Calculated properties

Compound; Space group; Case; Functional; Remark; Highest phonon wavenumber at q = 0 (without LO–TO splitting) [cm⁻¹]; experiment
CdBe7S5Se3; #156; -; DFT-PBEsol; without LO-TO splitting; 635; -
CdSiN2; #122; at a pressure of 6 GPa; PET-OMAD-S+D3(BJ) (machine-learned potential); without LO-TO splitting; 932; -
KAsF6; #148; under uniaxial strain of +1.5% in the [0001] direction; DFT-r2SCAN; without LO-TO splitting; 678; unstrained KAsF6 (R-3): highest zone-centre phonon = 703 cm⁻¹ (powder, infrared absorption)
GaAl3P2Bi2; #160; -; DFT-PBEsol; without LO-TO splitting; 413; -
PbHg4Te5; #44; -; DFT-PBEsol; without LO-TO splitting; 136; -
TiMnRhSi; #216; -; DFT (LDA); without LO-TO splitting; 317; -
HfPd3; #221; -; PET-OMat-S (machine-learned potential); without LO-TO splitting; 194; -
RbCl2; #139; -; DFT-r2SCAN; without LO-TO splitting; 356; -
Mg2Si2PSb3; #5; -; DFT-HSE06; without LO-TO splitting; 445; -
TaNO; C2/m; -2.4% biaxial strain in the (001) plane; r2SCAN+D3(BJ); without LO-TO splitting; 1026; unstrained TaNO (P21/c): highest zone-centre phonon = 835 cm⁻¹ (powder, Raman at ambient conditions)
Ta3W2Ti; #35; -; MACE-MPA-0 (machine-learned potential); without LO-TO splitting; 174; -
Al2Se5; #87; ε_biax = +1% in the (001) plane, all other strains zero; DFT-PBEsol; without LO-TO splitting; 400; -
Ag2AlBS4; #82; under biaxial strain of -0.75% in the (001) plane; DFT-r2SCAN; without LO-TO splitting; 605; -
BaCa3Ge8; #155; under uniaxial strain of -3% in the [0001] direction; PET-MAD-S 1.6 (machine-learned potential); without LO-TO splitting; 241; -
rock-salt CaO; Fm-3m; -1.5% uniaxial strain along [110]; PET-OMat-S+D3(BJ) (machine-learned potential); without LO-TO splitting; 288; unstrained CaO (Fm-3m): highest zone-centre phonon = 295 cm⁻¹ (infrared dielectric response)
Hf2N; #58; -; DFT-PBEsol; without LO-TO splitting; 567; -
CeOHI; #166; -; MACE-MPA-0+D3(BJ) (machine-learned potential); without LO-TO splitting; 1219; -
Br; #87; -; DFT (LDA); without LO-TO splitting; 223; Br (Cmce): highest zone-centre phonon = 301 cm⁻¹ (Raman spectroscopy)
Y6Hg2AlIn3; #107; -; PET-MAD-S 1.6 (machine-learned potential); without LO-TO splitting; 225; -
Mg2YSi2; #123; under biaxial strain of +0.8% in the (001) plane; PET-OMAD-S (machine-learned potential); without LO-TO splitting; 479; -
Nb5VMo2; #5; under uniaxial strain of -4.5% in the [100] direction; DFT-HSE06; without LO-TO splitting; 271; -
NaBiS2; #166; cell parameters taken from NaBiSe2; DFT-PBEsol; without LO-TO splitting; 227; -
RbCsPtC2; #156; -; DFT (LDA); without LO-TO splitting; 1829; -
Ti2VB2; #127; -; PET-MAD-S 1.6 (machine-learned potential); without LO-TO splitting; 688; -
GaPTe2Se2; #1; -; PET-OMAD-S (machine-learned potential); "doubtful: it relaxed to a cell whose proportions differ from the given one's by over 8%; without LO-TO splitting"; 372; -
HfZrCoNi; #38; under biaxial strain of -2% in the (001) plane; DFT-PBEsol; without LO-TO splitting; 236; -
WRh; P4/mmm; -; DFT (LDA); without LO-TO splitting; 185; -
MgAgCu2; #119; -; DFT-PBEsol; without LO-TO splitting; 287; -
Ba2Sn3O8; #12; under biaxial strain of +1.5% in the (001) plane; DFT-r2SCAN; without LO-TO splitting; 617; -
Ba2V2Se2OF2; I4/mmm; -; DFT-PBEsol; "not the ground state; doubtful: it relaxed to a cell whose proportions differ from the given one's by over 8%; without LO-TO splitting"; 454; -
K3Sc2AlSb3H3; #146; cell parameters taken from Rb3Sc2AlSb3H3; DFT-r2SCAN; without LO-TO splitting; 1574; -
rhombohedral MoS2; -; under uniaxial strain of +2% in the [0001] direction; rev-vdW-DF2; without LO-TO splitting; 457; unstrained MoS2 (P63/mmc): highest zone-centre phonon = 470 cm⁻¹ (300 K, infrared reflectivity)